aluminum vanadate (AlVO₄) in I4₁/a, tetragonal
functional: PET-OMAD-S (machine-learned potential)
elastic constant C11: 312.4 GPa
elastic constant C12: 138.2 GPa
elastic constant C13: 70.59 GPa
elastic constant C33: 37.10 GPa
elastic constant C44: 34.33 GPa

LiCuS in P-42m
functional: PBEsol
volume: 13.9 Å³/atom

antifluorite Na2Se in Fm-3m, -1% uniaxial strain along [001]
functional: PBE
lowest optical phonon at the zone centre (negative if imaginary): 155.3 cm⁻¹
mean electronic relative permittivity: 3.905

1T-titanium disulfide, +2% (0001) biaxial strain
functional: rev-vdW-DF2
calculated band gap: 0.00 eV
measured: TiS2 (P-3m1): band gap = 0.3 eV (give or take 0.1, an indirect gap, at an unstated temperature, by angle-resolved photoemission, on a nearly stoichiometric sample)

PtZrSi in Pnma, orthorhombic, (001) biaxial strain, ε∥ = +3%, ε⊥ = 0
functional: MACE-MPA-0 (machine-learned potential)
remark: without LO-TO splitting
highest zone-center phonon: 299 cm-1

BaPtSb in P-6m2
functional: PBE
formation energy: -0.95 eV/atom

AlScN₂ in P4/mmm, tetragonal, under 6 GPa pressure
functional: PBEsol
volume: 9.7 Å³/atom

NiPtFe₂ in Pmm2, orthorhombic
functional: LDA
density of states within about 0.2 eV of the Fermi level: 0.990 states/eV per atom
mean Fermi velocity: 2.674 10⁵ m/s
spin polarisation near the Fermi level: -24.80 %
largest spin moment on one atom: 2.524 μB

NbNa₃S₄ in I4̄3m, cubic
functional: PET-OMat-S (machine-learned potential)
remark: without LO-TO splitting
highest zone-center phonon: 405 cm-1

Ni₂Li₂Ge₂O₇ in Ama2, orthorhombic
functional: r2SCAN
magnetic moment: 0.00 μB/atom

In₄CdZnSe₈ in C2, monoclinic, uniaxial strain ε = -1% along [001]
functional: r2SCAN
calculated smallest direct gap: 1.399 eV

Si₃Ge in P4̄m2, tetragonal
functional: PBEsol
volume: 20.6 Å³/atom

Ag₂LiH₆ in P321, trigonal, -3% (101̄0) biaxial strain
functional: LDA
density of states within about 0.2 eV of the Fermi level: 0.112 states/eV per atom
energy relative to the unstrained cell: 4.795 meV/atom
mean in-plane stress, positive in tension: -3.142 GPa

PtZnGe2 in P-3m1
functional: PBE
density of states within about 0.2 eV of the Fermi level: 0.421 states/eV per atom
mean Fermi velocity: 7.499 10⁵ m/s
shear modulus (Hill average): 26.00 GPa
Young's modulus (Hill average): 70.53 GPa
elastic constant C11: 108.3 GPa
elastic constant C12: 73.67 GPa

ScB₂N₃ in Amm2, orthorhombic
functional: rev-vdW-DF2
electron effective mass: 0.97 m_e

InAlSe3 in R-3c, at 4 GPa
functional: PBE
lattice constant a: 6.699 Å
lattice constant c: 17.10 Å
density: 5.679 g/cm³
mean distance to the nearest neighbour: 2.534 Å
shortest distance from Al to its first shell of neighbours: 2.526 Å
longest distance from Al to its first shell of neighbours: 2.526 Å